Calculated properties

CuAu-ordered GaP₀.₅As₀.₅ [P4̄m2, No. 115]; r²SCAN+rVV10; V/N 21 Å3/atom
CsInCl₃ [Fm3̄m, No. 225]; SCAN; V/N 33 Å3/atom
CoNiCu [Imm2, No. 44]; PBE; V/N 11 Å3/atom
Y₂CF [R3̄m, No. 166]; PET-MAD-S 1.6 (machine-learned potential); V/N 17 Å3/atom
rock-salt MgS [Fm-3m]; PBE; V/N 18 Å3/atom [measured: volume 17.61 Å³/atom (diffraction)]
Al2SbAs [P-4m2], 1 + 1 superlattice; PBE; V/N 27 Å3/atom
Cu (copper) [Fm3̄m, No. 225]; PBEsol; V/N 11 Å3/atom [measured: volume 11.81 Å³/atom (diffraction)]
CsSnBr2Cl [P4/mmm]; PET-OMat-S (machine-learned potential); V/N 39 Å3/atom
Pd₂Cu₂InSnBi₂ [P3m1, No. 156], 2/2 superlattice; optB88-vdW; V/N 22 Å3/atom
MnCo₃ [Pm3̄m, No. 221]; PBEsol (remark: doubtful); V/N 10 Å3/atom
PdAuCu2Sn4 [P2/m], 1 + 1 superlattice; PBEsol; V/N 20 Å3/atom
B1 cadmium oxide; PBEsol; V/N 13 Å3/atom [measured: volume 12.94 Å³/atom (diffraction)]
NbWMo [Fmm2, No. 42]; LDA; V/N 16 Å3/atom
ordered Hf₀.₅Zr₀.₅Cl₄ [P1̄, No. 2], 2/2 superlattice; PBE+D3(BJ); V/N 27 Å3/atom
NiPtFe2 [P4/mmm], 4 + 4 superlattice; SevenNet-0 (machine-learned potential); V/N 13 Å3/atom
PdAuSn₈ [C222, No. 21]; MACE-MPA-0 (machine-learned potential); V/N 25 Å3/atom